First-principles data

In the lab, MnCo2Sn (Fm-3m) shows a volume of 13.57 Å³/atom (diffraction). At the r2SCAN meta-GGA level, MnCo$_{2}$Sn [Fm$\bar{3}$m] shows a volume of 13 Å³ per atom.
Experimentally, CdAs2 (I4122) has an electron mass of 0.2 m_e. According to TASK, CdAs$_{2}$ [Pna2$_{1}$] has an electron effective mass of 0.21 electron masses.
At the DFT-LDA level, B2S3 [P3121] shows an electron effective mass of 1.34 electron masses.
At the r2SCAN meta-GGA level, In$_{5}$GaN$_{3}$Sb$_{3}$ [P3m1] shows a formation energy of 0.0 eV per atom.